Q: What does r2SCAN+rVV10 give for Bi3NaO8 (space group C2/m)?
A: The shear modulus is 57 GPa and the Young's modulus E is 145 GPa.

Task: estimate the r2SCAN meta-GGA result for Al8Re9Si10 (space group Pmm2).
Answer: magnetization M 0.00 μB/atom

Task: estimate the r2SCAN+rVV10 result for CsI6RbSn2 (space group P21/m).
Answer: ρ 4.56 g/cc, energy above the convex hull of competing phases 18 meV atom⁻¹ and atomisation energy per atom 2.76 eV/atom

Q: What does HSE06 hybrid DFT give for Nb3I6F (space group Cmce)?
A: The computed smallest direct band-gap energy E_g,dir is 0.95 eV and the computed band gap in the presence of spin-orbit coupling is 0.97 eV.

Task: estimate the RPBE result for the (001) surface of Cu3Ni5W (space group Pmm2).
Answer: RPBE adsorption energy of H -0.32 eV, energy of adsorption of OH (GGA-RPBE) -0.08 eV and relative adsorption energy E_ad(H) − E_ad(OH) at the RPBE level -0.24 eV

Q: What does r2SCAN meta-GGA give for PbGaF7 (space group P21)?
A: The average volume per atom is 12.6 Å³/atom.

Task: estimate the HSE06 hybrid DFT result for Na3OSb (space group C2/m).
Answer: computed energy gap 1.49 eV

Q: What does r2SCAN meta-GGA give for Zr2B2C (space group R-3m)?
A: The average volume per atom is 11.4 Å³/atom.

Q: What does the study of a defect (r2SCAN+rVV10, against HSE06's band edges) give for the H(i) defect in HgMo2Te4 (space group P-3m1)?
A: The formation energy of the defect with the Fermi level at mid-gap, under growth conditions that favour it is 1.16 eV.

Q: What does r2SCAN+U give for Ge2MnNiO6 (space group R-3)?
A: The OER overpotential is 0.57 V, the ΔG_O* − ΔG_OH* is 1.80 eV and the ΔG_OH* is 0.83 eV.

Q: What does r2SCAN meta-GGA give for ErO2Rb (space group R-3m)?
A: The average volume per atom is 16.6 Å³/atom.
Experimentally, it has a volume of 16.66 Å³/atom (diffraction).

Task: estimate the r2SCAN meta-GGA result for Ac2FeAlO6 (space group Fm-3m).
Answer: ρ 8.72 g/cc, energy above the convex hull of competing phases 13 meV atom⁻¹ and atomisation energy per atom 6.41 eV/atom